{"compound": "Cu3TeS3Cl", "space_group": "R3m", "system": "(0001) biaxial strain, ε = -0.8%", "method": "GGA-PBE", "lattice constant a [Å]": 7.378, "lattice constant c [Å]": 10.39, "density [g/cm³]": 4.575, "mean distance to the nearest neighbour [Å]": 2.328, "shortest distance from S to its first shell of neighbours [Å]": 2.289, "longest distance from S to its first shell of neighbours [Å]": 2.437, "experiment": "unstrained Cu3TeS3Cl (R3m): a = 7.35, c = 10.387 Å (diffraction)"}